[r2SCAN+rVV10] spessartine garnet Al₂Mn₃O₁₂Si₃: volume = 9.7 Å³/atom; vs experiment: volume 9.81 Å³/atom (348 K, diffraction)
[r²SCAN] C15 HoIr₂: volume = 17.6 Å³/atom; vs experiment: volume 17.60 Å³/atom (diffraction)